PBEsol run on Pb2MgCrO6 [I4/m, tetragonal] (remark: without LO-TO splitting) finished: highest Γ-point phonon frequency = 723 cm-1
PBEsol run on C40 niobium disilicide (remark: without LO-TO splitting) finished: highest Γ-point phonon frequency = 398 cm-1
r2SCAN+D3(BJ) run on tetraarsenic triselenide [R-3m, rhombohedral], at 6 GPa (remark: without LO-TO splitting) finished: highest Γ-point phonon frequency = 279 cm-1
r2SCAN run on MgInF6 [Fm-3m] (remark: without LO-TO splitting) finished: highest Γ-point phonon frequency = 573 cm-1
PBEsol run on chalcopyrite magnesium silicon nitride (remark: without LO-TO splitting) finished: highest Γ-point phonon frequency = 866 cm-1; vs experimental value: MgSiN2 (wurtzite-derived orthorhombic, Pna21): highest zone-centre phonon 1026 cm⁻¹ (powder, Raman)
PBEsol run on RuPt3Ni2 [P3m1, trigonal] (remark: without LO-TO splitting) finished: highest Γ-point phonon frequency = 273 cm-1
SG4 run on Al3B3As4Sb2 [P3m1], +0.75% biaxial strain in the (0001) plane (remark: without LO-TO splitting) finished: highest Γ-point phonon frequency = 613 cm-1
LDA run on Ge2STeSe2 [Cm, monoclinic], on the lattice of Si2STeSe2 (remark: without LO-TO splitting) finished: highest Γ-point phonon frequency = 397 cm-1